First-principles data

We ran revPBE+D3 on cobalt iron silicide (Co₂FeSi) (Fm3̄m) and found that its atomic volume is 10.7 A^3/atom. When yttrium iron oxide (Y₃Fe₅O₁₂) (Ia3̄d) is calculated with PBE0, the atomic volume is 11.8 A^3/atom. In the lab, it shows a volume of 11.84 Å³/atom (diffraction). When spinel-type C₄CdK₂N₄ is calculated with rev-vdW-DF2, the atomic volume is 24.1 A^3/atom. In the lab, it shows a volume of 24.06 Å³/atom (diffraction). When B₃Ca₅FO₉ (Cm) is calculated with DFT (PBEsol), the atomic volume is 12.4 A^3/atom. In experiments on B3Ca5FO9 (Cm), the volume is 12.59 Å³/atom (diffraction).